Computed values

According to rVV10, ReW3Se4Te4 (P3m1) has a heat of formation of -0.10 eV per atom. According to PBE, DyFe6Si6 (P6/mmm) has a volume of 12.7 Å³ per atom. According to Stillinger-Weber (force field), wurtzite ZnTe (P63mc) (+1% biaxial strain in the (0001) plane) has a volume of 28.7 Å³ per atom. Experimentally, unstrained ZnTe (P63mc) has a volume of 27.59 Å³/atom (diffraction). At the PBE level, ordered W0.2Mo0.8As0.6P0.4 (Cm) (biaxial ε∥ = +1%, (010) plane) shows a mean density of states in a window of roughly ±0.2 eV centred on EF of 0.459 states/eV per atom, an E_strained − E_unstrained of 3.619 meV/atom and a mean in-plane stress (negative in compression) of 3.887 GPa. At the r2SCAN level, marcasite-type OsP2 (uniaxial strain ε = -2% along [100]) shows a minimum optical phonon frequency ω_min at the Γ point (imaginary modes negative) of 160.4 cm-1. According to PBE, a sheet of WMoTe4 (+2.4% biaxial strain in its plane) has an E_strained − E_unstrained of 12.05 meV/atom and an average in-plane stress (tensile positive) of 2.249 N/m. According to AM05, SnTeO4 (Cmmm) has a calculated minimum vertical band gap of 1.655 eV. According to PBEsol, ZrWSi (P-62m) (external pressure of 3 GPa) has a mean density of states in a window of roughly ±0.2 eV centred on EF of 0.930 states/eV per atom. According to PBE, ordered Hf0.5Zr0.25Ti0.25Si (Pm) has a mean density of states in a window of roughly ±0.2 eV centred on EF of 0.253 states/eV per atom. According to PBE, ZnO (P6_3mc) has a calculated Eg of 0.67 eV. In the lab, ZnO (hexagonal, P63mc) shows a band gap of 3.3 eV. At the PBE level, InGa5As5Sb (P3m1) shows a volume of 26.2 Å³ per atom. At the PBE level, TaNbCo4 (P-6m2) (+1.6% biaxial strain in the (0001) plane) shows a net magnetic moment μ of 0.39 μ_B/atom. At the r2SCAN level, TiMoCo6 (P-6m2) (biaxially strained by +2.4% in the (0001) plane, cell otherwise fixed) shows an average nearest-neighbour interatomic distance of 2.482 Å, a shortest Mo–X distance (X in the first shell) of 2.546 Å and a longest Mo–X distance (X = first-shell neighbor) of 2.579 Å. According to r2SCAN, Cr2SbO6 (P42/mnm) has a net magnetic moment μ of 0.56 μ_B/atom. According to PBEsol, PtAl4 (Ccce) has a volume of 17.4 Å³ per atom. According to PBEsol, ordered Cd0.75Zn0.25Se (P3m1) (uniaxial strain ε = +3% along [11-20]) has an electron effective mass of 0.06 m0.